Calculated properties

According to r2SCAN, Na2RuTeO6 (R3) has a ΔE_f of -1.46 eV per atom.
According to r2SCAN+rVV10, PmTeCl (P4/nmm) (remark: 4f moments left out) has a magnetic moment of 0.00 μB/atom.
According to r2SCAN+rVV10, Bi2AuO4Br (I4/mcm) has a calculated minimum direct energy gap of 1.21 eV.
At the r2SCAN level, IrBeGe (Pnma) shows a crystallographic density D_x of 11.78 g/cm3, a cohesive energy per atom of 5.30 eV per atom and a total DOS at the Fermi energy of 0.21 per eV per atom.
At the r2SCAN+U+rVV10 level, K3Na2Mn5O10 (P21/m) shows a calculated energy gap of 2.21 eV.
At the r2SCAN level, Th4Ni3Ir (Pmc21) shows a ΔE_f of -0.56 eV per atom.
At the HSE06 level, IrF6 (R-3) shows a calculated energy gap of 3.14 eV.
According to rev-vdW-DF2, Tl2HgO2 (Pbam) has an interlayer sliding barrier of 3.26 meV/Å² and a barrier height for layer gliding (at the higher-barrier gap where there are two) of 3.26 meV/Å².
At the r2SCAN level, KBaFeH7 (P-421m) (spin polarisation off) shows a ΔE_f of -0.31 eV per atom.
According to r2SCAN, BaLuRu4Ge4 (P4/mmm) has an energy relative to the most stable decomposition products of 13 meV atom⁻¹ and a total DOS at the Fermi energy of 0.42 per eV per atom.
At the r2SCAN level, WPt2 (Immm) shows a crystallographic density D_x of 20.95 g/cm3, an energy relative to the most stable decomposition products of -87 meV atom⁻¹, a cohesive energy per atom of 6.79 eV per atom and a total DOS at the Fermi energy of 0.55 per eV per atom.
According to r2SCAN, Ba2BiO4 (Cmce) has a ΔE_f of -2.23 eV per atom.
According to r2SCAN, Ca2In (Pnma) has a magnetic moment of 0.00 μB/atom.
According to r2SCAN, Li2ScIn (P63/mmc) has a cell volume per atom of 18.1 Å³/atom.
According to PBE, SnO (P31c) has a calculated minimum direct energy gap of 1.82 eV. When SnO (P4/nmm) is measured, the smallest direct gap is 2.5 eV.
At the PBE+U level, SrCaFe2O5 (C2) shows a ΔE_f of -2.38 eV per atom.
At the PBE level, Na5MgSiAs (Pmmn) shows a magnetic moment of 0.00 μB/atom.
According to r2SCAN+rVV10, SiH3I (Cmc21) has a cell volume per atom of 19.5 Å³/atom. In experiments on SiH3I (P21/c), the volume is 19.59 Å³/atom (diffraction).
According to r2SCAN+rVV10, NaV2O4 (P2/c) has a cell volume per atom of 11.6 Å³/atom. In the lab, NaV2O4 (C2/c) shows a volume of 11.58 Å³/atom (293 K, diffraction).
According to r2SCAN, TiFe4B8 (Immm) has a calculated energy gap of 0.00 eV.
At the r2SCAN+rVV10 level, BeTi2N3 (R3m) shows a crystallographic density D_x of 4.50 g/cm3, a cohesive energy per atom of 6.33 eV per atom and a total DOS at the Fermi energy of 0.24 per eV per atom.
At the r2SCAN+rVV10 level, AlSBr (P3m1) shows an energy per unit area required to peel a layer from the bulk of 14.4 meV/Å².
At the r2SCAN+rVV10 level, UPSe (P4/nmm) (remark: the magnetic order is undecided) shows a largest atomic magnetic moment of 2.26 Bohr magnetons, a saturation magnetization of 0.45 T, an unsigned degree of spin polarisation at E_F of 77 % and a magnetic energy difference ΔE = E_other − E_FM (lowest-energy other order) of 1 meV per magnetic atom. Experimentally, UPSe (P4/nmm) has an ordered moment of 1.35 μB (for U, 4 K, neutron powder diffraction). Experimentally, UPSe (I4/mmm) has a saturation moment per atom of 0.3433 μB (5 K, spontaneous moment from easy-axis magnetisation).
At the r2SCAN level, LiLuO2 (I41/amd) shows a crystallographic density D_x of 7.50 g/cm3 and a cohesive energy per atom of 6.07 eV per atom.